{"formula": "B19 VPt", "sg": "Pmma", "case": "+1.2% uniaxial strain along [100]", "measured": "unstrained VPt (P4/mmm): volume = 14.08 Å³/atom (diffraction)", "xc": "DFT-LDA", "average volume per atom [Å³ per atom]": 13.6}
{"formula": "Ga2O4Zn spinel", "case": "+1.6% uniaxial strain along [001], other dimensions held", "xc": "RS-DDH", "calculated Eg^dir [eV]": 4.984}
{"formula": "Cd6Ni2Pt", "sg": "P-3m1", "xc": "GGA-PBEsol", "average volume per atom [Å³ per atom]": 17.0}
{"formula": "CdGaMgTi", "sg": "Pmmm, #47", "case": "-1.5% biaxial strain in the (010) plane", "xc": "GGA-PBEsol", "average volume per atom [Å³ per atom]": 17.1}